Simulation summary

Formula & Space group & System & Functional & Remark & ω$_{max}$(Γ) [cm⁻¹] & experimental value \\
\hline
ordered Ge$_{0.75}$Si$_{0.25}$ & P3m1 & - & MACE-MPA-0 (machine-learned potential) & without LO-TO splitting & 330 & - \\
GaMg$_{3}$P & Pm-3m & - & PBEsol & without LO-TO splitting & 483 & - \\
TaSe$_{2}$ & - & two-dimensional crystal & PBEsol & without LO-TO splitting & 259 & - \\
CuPt-ordered Ga2PAs & R3m & +1.5% uniaxial strain along [0001] & PBE & without LO-TO splitting & 328 & - \\
GeSi3 & Fmm2 & -1.5% uniaxial strain along [001] & PBEsol & without LO-TO splitting & 502 & Si0.75Ge0.25 (diamond-type random alloy, Fd-3m): highest zone-centre phonon 502 cm⁻¹ (film, 300 K, Raman scattering) \\
rocksalt ScSe & Fm-3m & - & PBE & without LO-TO splitting & 228 & - \\
rocksalt MgS & Fm-3m & - & AM05 & without LO-TO splitting & 241 & highest zone-centre phonon 240 cm⁻¹ (infrared spectroscopy) \\
α-Sc & - & - & PBE & without LO-TO splitting & 228 & highest zone-centre phonon 230.5 cm⁻¹ (inelastic neutron scattering) \\
rock-salt TiN & Fm-3m & -4.5% biaxial strain in the (001) plane, other dimensions held & MEAM (force field) & without LO-TO splitting & 590 & - \\
L12 Ir$_{3}$Zr & - & (001) in-plane biaxial strain of +0.5% & MACE-MPA-0 (machine-learned potential) & without LO-TO splitting & 189 & - \\
Pt$_{2}$ThSi$_{2}$ & P4/nmm & (001) in-plane biaxial strain of -3% & r2SCAN & without LO-TO splitting & 379 & - \\
wurtzite CdS & - & (0001) in-plane biaxial strain of -1.6% & PET-MAD-S 1.6+D3(BJ) (machine-learned potential) & without LO-TO splitting & 315 & CdS (F-43m): highest zone-centre phonon 246 cm⁻¹ (film, 4.1 nm, 100 K, in situ resonant Raman) \\
ordered InP$_{0.25}$As$_{0.75}$ & Pm & - & PET-OMAD-S (machine-learned potential) & without LO-TO splitting & 298 & - \\
rocksalt ZrN & Fm-3m & - & SevenNet-l3i5 (machine-learned potential) & without LO-TO splitting & 452 & - \\
purple plague (AuAl$_{2}$) & Fm-3m & - & EAM (force field) & without LO-TO splitting & 191 & - \\
InSbS3 & C2/m & - & PET-OMAD-S+D3(BJ) (machine-learned potential) & without LO-TO splitting & 342 & - \\
Al2PSb & R3m & at 0.5 GPa & PBE+D3 & without LO-TO splitting & 416 & - \\
Sn$_{2}$HfSiO$_{8}$ & Cmmm & (001) in-plane biaxial strain of +3% & PBEsol & without LO-TO splitting & 746 & - \\
Ta2Fe3Ga & P63/mmc & - & PET-OMat-S (machine-learned potential) & without LO-TO splitting & 358 & - \\
Ge$_{2}$Si & C2/m & (001) in-plane biaxial strain of +0.5% & PBE & without LO-TO splitting & 448 & - \\
InS & - & two-dimensional crystal, in-plane uniaxial ε = -1.5%, ⊥ shortest lattice translation & PBE & without LO-TO splitting & 282 & - \\
ZrNCl & - & two-dimensional crystal, in-plane uniaxial ε = -0.75%, ⊥ shortest lattice translation & PBEsol & without LO-TO splitting & 653 & - \\
ordered Al$_{0.5}$Ga$_{0.5}$P & P-4m2 & - & PBE & without LO-TO splitting & 423 & - \\
Al$_{2}$CuAg & P-6m2 & (0001) in-plane biaxial strain of -1.5% & PET-MAD-S 1.6 (machine-learned potential) & without LO-TO splitting & 288 & - \\
BaSrF2Cl2 & R-3m & - & PET-MAD-S 1.6 (machine-learned potential) & without LO-TO splitting & 247 & - \\
A-type La$_{2}$O$_{3}$ & - & - & PBE & without LO-TO splitting & 427 & highest zone-centre phonon 408 cm⁻¹ (single crystal, Raman spectroscopy) \\
ordered CdTe$_{0.75}$Se$_{0.25}$ & P-43m & +3% biaxial strain parallel to (111), zero out-of-plane strain & PBE+D3(BJ) & without LO-TO splitting & 150 & - \\
Ni$_{6}$PtCo & P4/mmm & - & EAM (force field) & without LO-TO splitting & 308 & - \\
Cd2GeSiO6 & R3 & - & PBEsol & without LO-TO splitting & 716 & - \\
GaInCu$_{2}$O$_{4}$ & P-3m1 & - & LDA & without LO-TO splitting & 744 & - \\
ordered Si$_{0.5}$Ge$_{0.5}$ & Amm2 & (100) in-plane biaxial strain of +1.2% & PET-MAD-S 1.6 (machine-learned potential) & without LO-TO splitting & 452 & Si0.5Ge0.5 (diamond-type random alloy, Fd-3m): highest zone-centre phonon 490 cm⁻¹ (film, 300 K, Raman scattering) \\
ordered Sn$_{0.875}$Ge$_{0.125}$ & Cm & - & MACE-MPA-0 (machine-learned potential) & without LO-TO splitting & 182 & - \\